Formula & Symmetry & Case & measured & Method & Remark & Result \\
\hline
C$_{12}$H$_{11}$Cl$_3$CoN$_6$ & P$\bar{1}$ & at 1 GPa & - & PBEsol+SOC & - & net magnetic moment μ 0.09 μB/atom \\
Hf2TiSSe5 & P3m1 & +1% biaxial strain in the (0001) plane & - & HSE06+D3 & - & strain along the (0001) plane normal -0.408 % \\
AuGa$_3$Zr$_2$ & R$\bar{3}$m & - & - & r2SCAN & - & electronic density of states near the Fermi level (within about 0.2 eV) 0.489 states/eV per atom \\
Al$_3$Pd$_2$U & P6/mmm & - & - & r2SCAN & not the ground state; doubtful & lowest optical phonon frequency at Γ (imaginary shown as negative) 120.0 1/cm \\
As$_2$F$_{12}$Zn & P$\bar{1}$ & at 6 GPa & - & optB88-vdW & doubtful & hole eff. mass (directional harmonic avg.) 3.849 m_0 \\
GaLi$_2$MnSe$_4$ & P2/m & no spin & - & LDA & doubtful: it includes the strain energy of another functional's geometry & energy difference ΔE with respect to the ferromagnetically initialised state 801.0 meV per Mn atom \\
Cu$_2$S$_4$SnZn & Aem2 & - & Cu2S4SnZn (I-4): formation enthalpy = -467.6 kJ/mol, or -0.6058 eV/atom & PET-MAD-S 1.6 (machine-learned potential) & - & heat of formation -0.52 eV atom⁻¹ \\
Co$_4$Sc$_3$V & R$\bar{3}$m & on the lattice of Sc3VRu4 & - & r2SCAN & doubtful & electronic density of states near the Fermi level (within about 0.2 eV) 0.427 states/eV per atom; spin polarisation of the electronic states near the Fermi level 45.43 %; max. atomic spin moment m$_s$ 1.485 μB \\